DFT results

formula & symmetry & case & theory & remark & computed E$_{g}$ [eV] & measured \\
\hline
β-silicon carbide & - & - & RPBE & - & 1.39 & band gap = 2.3 eV \\
tetragonal LaIrSi$_{3}$ & I4mm & -2% (001) biaxial strain & DFT (LDA) & - & 0.00 & unstrained LaIrSi3 (I4mm): band gap = 0 eV (a metal, no gap) \\
Mo3Ru5 & Pmm2 & +3% biaxial strain in the (001) plane & DFT-PBE & - & 0.00 & - \\
trigonal Ga$_{2}$AlP$_{3}$ & P3m1 & [1$\bar{1}$00] axis strained by +2.4%, remaining dimensions unchanged & HSE06@PBE & - & 2.18 & - \\
hexagonal Al$_{3}$Ta$_{3}$N$_{8}$ & P$\bar{6}$ & at 15 GPa & DFT (LDA) & - & 0.55 & - \\
cubic BaZrO3 & Pm-3m & - & DFT-PBE & - & 3.18 & band gap = 5.0 eV (perovskite, powder, optical spectroscopy) \\
tetragonal Ba$_{2}$ScNbO$_{6}$ & P4/mmm & - & DFT-PBEsol & - & 0.50 & - \\
Ba2LaCu3O7 & Pmmm & -2% uniaxial strain along [001] & DFT-PBE & - & 0.00 & - \\
orthorhombic Fe$_{2}$CoNi$_{5}$ & Pmmm & -1.6% (100) biaxial strain & DFT-PBEsol & - & 0.00 & - \\
WZ gallium(III) arsenide & - & - & DFT-r2SCAN & - & 0.96 & GaAs (zincblende, F-43m): band gap = 1.43 eV \\
orthorhombic CrNbO$_{4}$ (chromium niobate) & Cmmm & FM ordering & DFT-r2SCAN & doubtful: so small a gap may close between the k-points & 0.08 & CrNbO4 (alloy, P42/mnm): band gap = 2.39 eV (UV-vis diffuse reflectance) \\
trigonal Cd$_{2}$SSe & P3m1 & - & DFT-PBE & - & 0.79 & - \\
tetragonal Pt$_{8}$PI & P$\bar{4}$ & - & DFT-HSE06 & - & 0.00 & - \\
monoclinic GeSiN$_{2}$O & P2$_{1}$ & - & HSE06@PBE & - & 5.21 & - \\
monoclinic TiTa$_{2}$W$_{2}$Cr & C2/m & +3.6% [100] uniaxial strain & DFT-PBEsol & - & 0.00 & - \\
cubic MgCuMn$_{4}$O$_{8}$ & F$\bar{4}$3m & - & MS2 & - & 0.00 & - \\
hexagonal LiFeN & P6$_{3}$mc & [0001] axis strained by +1.5%, remaining dimensions unchanged & DFT-HSE06 & - & 0.95 & - \\
cubic YO (yttrium monoxide) & F$\bar{4}$3m & - & SCAN & - & 0.00 & - \\
trigonal MgCdZn$_{2}$O$_{4}$ & P3m1 & P3m1 ordered phase, 20% dissimilar pairs & HSE06@PBE & - & 2.03 & - \\
YTaO4 & P21 & -1% biaxial strain in the (010) plane & HSE06@PBE & - & 4.98 & unstrained YTaO4 (phase not stated): optical gap = 5.0 eV (luminescence excitation spectrum) \\
hexagonal WMoS$_{2}$Se$_{2}$ & P$\bar{6}$m2 & -3% (0001) biaxial strain & DFT-HSE06 & - & 1.17 & WMoS2Se2 (alloy, P63/mmc): optical gap = 1.74 eV (nanostructure, UV-Vis absorbance) \\
CdPb$_{5}$O$_{6}$ & - & isolated sheet & HSE06@PBE & - & 3.26 & - \\
B1 strontium sulphide & - & - & HSE06@PBE & - & 3.57 & band gap = 4.3 eV (rock salt, indirect) \\
MgZnCl4 & P2/m & - & HSE06@PBE & - & 5.73 & - \\
trigonal Ga$_{2}$Al$_{4}$SbAs$_{5}$ & P3m1 & - & DFT-HSE06 & - & 0.74 & - \\
tetragonal Ba$_{2}$ZrTiO$_{6}$ & P4/mmm & - & HSEsol & - & 3.12 & Ba2ZrTiO6 (alloy, Pm-3m): band gap = 3.3 eV (diffuse reflectance) \\
trigonal Ga$_{7}$AlN$_{8}$ & P3m1 & - & DFT-PBE & - & 2.09 & - \\
MgCu2-type ZrW$_{2}$ & - & +1.5% (001) biaxial strain & DFT-r2SCAN & - & 0.00 & unstrained ZrW2 (Fd-3m): band gap = 0 eV (a metal, no gap) \\
MgAl2O4 spinel & Fd-3m & -1.5% biaxial strain in the (001) plane, other dimensions held & HSE06@PBE & - & 7.38 & - \\
cubic Ba$_{2}$TiSnO$_{6}$ & Fm$\bar{3}$m & - & GW (G0W0 from PBE) & - & 4.17 & - \\
monoclinic Sn$_{3}$Ge$_{4}$Si$_{3}$ & Cm & - & DFT-PBEsol & - & 0.00 & - \\
orthorhombic PbMg$_{3}$S$_{2}$Se$_{2}$ & Cmmm & - & HSE06@PBE & - & 1.88 & - \\